Calculated properties

- Y2RhZn6 (P-3m1), (11-20) surface, 5.6 Å film: hybrid DFT (HSE06) calculated band gap 0.00 eV
- Fe₃Ir, (100)-oriented film, ~8 Å thick ({0001} of the parent hexagonal lattice): HISS calculated band gap 0.00 eV
- (010)-oriented Y₂ScZr₃N₆ surface (C2/m), 9.8 Å thick layer: r2SCAN+SOC calculated band gap 0.00 eV
- (110)-oriented Sc₅PdNi₄ surface (P4/mmm), 6.7 Å thick layer: r2SCAN+rVV10 calculated band gap 0.00 eV
- Ca₂CdI₆ (C2/m), 2D sheet, 3 ML: HSE06+D3 calculated band gap 3.66 eV
- ordered Mg₀.₄Zn₀.₆Se₀.₈Te₀.₂ (R3m): HSEsol+SOC calculated band gap 1.12 eV
- Ga₂AlN₃ (C222₁): mBEEF calculated band gap 2.97 eV; vs experiment: Ga2AlN3 (alloy, P63mc): band gap = 4.09 eV (film, photoluminescence peak)
- (112̄0)-oriented CsO₃Br surface (R3m), 9.7 Å thick layer: DFT (r2SCAN) calculated band gap 4.76 eV
- (100)-oriented Rb₂NiH₄ surface (I4/mmm), 14.6 Å thick layer: hybrid DFT (HSE06) calculated band gap 2.76 eV
- ordered CaIrGa₀.₅Al₀.₅ (C2/c): DFT (r2SCAN) calculated band gap 0.00 eV
- CeRuAsO (P4/nmm): OFR2 calculated band gap 0.00 eV
- La₃Ir₂PtSn₃ (P6̄2m): HSE12s calculated band gap 0.00 eV
- HfGeTe, (100)-oriented film, thickness: approx. 10 Å: DFT-LDA calculated band gap 0.00 eV
- (001)-oriented IrPtGe₂ surface (P2₁/m), 6.2 Å thick layer: hybrid DFT (HSE06) calculated band gap 0.00 eV
- (112̄0)-oriented Sr₂RhZn surface (R3m), 6.5 Å thick layer: hybrid DFT (HSE06) calculated band gap 0.00 eV
- Hf₄Zr₂AlAs₂ (Amm2): HISS calculated band gap 0.00 eV